Simulation summary

pyrite FeS2 (space group Pa-3, no. 205) was studied in r2SCAN meta-GGA, where its atomic volume equals 13.1 Å^3/atom. Measurements on it find a volume of 13.24 Å³/atom (diffraction).